V3Mo(010) (Cmcm), 12.6 Å thick film | HSE06 hybrid DFT | electron work function: 4.8 eV
Ca3Mg7Ag4 (C2/m), Al_Mg (site 2 of 4), 1/21 substitution | r²SCAN+SOC (remark: doubtful: it includes the strain energy of another functional's geometry) | ΔE_sub: -0.1 eV
ZrTi2VN4 (F222), neutral v_V, supercell size: 32 atoms | HSE06 hybrid DFT | near-Fermi-level density of states (DOS, window half-width ≈ 0.4 eV): 0.211 states/eV per atom | electron spin polarization in an energy window around EF: -20.84 % | total spin magnetic moment of the cell: 1.592 μ_B | max. atomic spin moment ms: 1.948 μ_B
SrCuF4 (I4/mcm), Li substituting for Cu, 1 in 4 | r2SCAN meta-GGA | a: 5.657 Å | c: 10.55 Å | doped-site bond distance d_avg, averaged over the 4 nearest neighbours: 1.988 Å | volumetric strain based on volume per atom: -0.494 %
CaMgP2Te6 (R3) | HSE06+D3 | calculated Eg: 2.1 eV
palmierite-type barium orthovanadate, Rh_V, 1/4 substitution | vdW-DF (remark: doubtful: it includes the strain energy of another functional's geometry) | ΔE_sub: 8.8 eV
Zr4CoAg (P4/mmm), neutral Co_i, 24-atom supercell, referenced to the pure elements | r2SCAN meta-GGA | E_f: 1.4 eV
Ra2CaPtO6 (Fm-3m) | GGA-PBEsol | near-Fermi-level density of states (DOS, window half-width ≈ 0.4 eV): 0.635 states/eV per atom
Mn2ZnC (R-3m), (11-20) surface, 4.2 Å film | GGA-PBEsol | net magnetic moment μ: 1.2 μ_B/atom
BeZn3SeTe3(010) (Cm), 8.3 Å thick film | GGA-PBEsol | surface energy γ: 0.3 J/m2
Ge4Bi3InTe10 (Pm), neutral V_Ge (site 3 of 4), supercell size: 36 atoms | r²SCAN+rVV10 | average outward breathing displacement of the defect's nearest neighbours: -0.056 Å | max. displacement of host atoms: 0.268 Å
ZrGa2-type TiAl2, Zr_Ti, 1/12 substitution | GGA-PBEsol | ΔE_sub: -0.1 eV
Ba2Pt3PdGe4 (P-4m2), neutral V_Ba, supercell size: 30 atoms | rMS-RPBEl | near-Fermi-level density of states (DOS, window half-width ≈ 0.4 eV): 0.529 states/eV per atom
Sr2FeNiO6 (Fm-3m), neutral V_Ni, supercell size: 40 atoms | GGA-PBEsol (remark: doubtful) | electron spin polarization in an energy window around EF: -18.23 %
Nb6InS8 (P3), neutral In_S (site 4 of 4), 30-atom supercell, referenced to the pure elements | r2SCAN meta-GGA | E_f: 3.9 eV
In2GaAl3Sb6 (Pmm2), neutral Al vacancy (site 2 of 2), 48-atom cell | r2SCAN meta-GGA | average outward breathing displacement of the defect's nearest neighbours: -0.257 Å | max. displacement of host atoms: 0.340 Å
IrCu, slab cut parallel to the (100) plane, film thickness ~11 Å, {111}-oriented with respect to the parent cubic axes, Pt in place of the outermost Cu | DFT-LDA | calculated Eg: 0.0 eV
EuFCl(100) (P4/nmm), 8.0 Å thick film | HSE06 hybrid DFT | calculated Eg: 2.4 eV
HfAu5 (C2/m) | HSE06 hybrid DFT | near-Fermi-level density of states (DOS, window half-width ≈ 0.2 eV): 0.358 states/eV per atom
Pb2GeBr6 (P-31m), nanosheet, 1L | HSE06 hybrid DFT | calculated Eg: 3.3 eV
KZrF5 (Immm) | GGA-PBEsol | average volume per atom: 20 Å³ per atom; vs expt.: KZrF5 (P-1): volume 13.64 Å³/atom (293 K, diffraction)
CuIn5 (I4/mcm) | GGA-PBEsol (remark: without LO-TO splitting) | top zone-centre optical mode: 139 cm⁻¹
hexagonal tantalum diboride, Au_Ta, 1/24 substitution | HISS | near-Fermi-level density of states (DOS, window half-width ≈ 0.4 eV): 0.245 states/eV per atom
HgSiO3 (R-3c) | GGA-PBEsol | heat of formation: -1.6 eV/atom